Computed values

We ran DFT-r2SCAN on Co2FeNbO6 [P21/c] and found that its largest on-site spin moment is 4.110 μB.

We ran PBE+U on Li2CdMnF7 [Imma] and found that its largest on-site spin moment is 3.820 μB.

We ran PBE+U on EuRh6Pb6 [Cmcm, No. 63] and found that its largest on-site spin moment is 6.730 μB.

When Mn3TeO6 [R-3] (-1.5% biaxial strain in the (11-20) plane) is calculated with DFT-PBEsol (remark: not the ground state), the largest on-site spin moment is 4.433 μB, the strain energy is 3.361 meV atom⁻¹ and the mean in-plane stress (negative in compression) is -2.863 GPa.

When Li5FeNi4O10 [R-3m, No. 166] is calculated with PBE+U, the largest on-site spin moment is 4.270 μB.

We ran DFT-r2SCAN on Pb4MnAs3O13 [R3m, No. 160] and found that its largest on-site spin moment is 3.790 μB.

When LiAgFeF4 [Pc, No. 7] is calculated with DFT-r2SCAN, the largest on-site spin moment is 3.690 μB.

We ran HSEsol on TiV3O6 [R3] (+1% biaxial strain in the (0001) plane) and found that its largest on-site spin moment is 1.787 μB.

We ran DFT-r2SCAN on CoZn5O6 [Cm, No. 8] (remark: not the ground state) and found that its largest on-site spin moment is 2.432 μB.

When Pb3Mn2O7 [I4/mmm, No. 139] is calculated with PBE+U, the largest on-site spin moment is 3.440 μB.

When nickel hexathiohypodiphosphate (NiPS3) [C2/m, No. 12] (+3% isotropic strain within the (001) plane) is calculated with PBEsol+U, the largest on-site spin moment is 1.406 μB. Experimentally, unstrained NiPS3 (monoclinic layered honeycomb, C2/m) has an ordered moment of 1.05 μB (for Ni, quoted from earlier experiment).

We ran DFT (LDA) on Co2OS [R-3m, No. 166] (ferromagnetic (0001) planes stacked antiferromagnetically) and found that its largest on-site spin moment is 1.768 μB.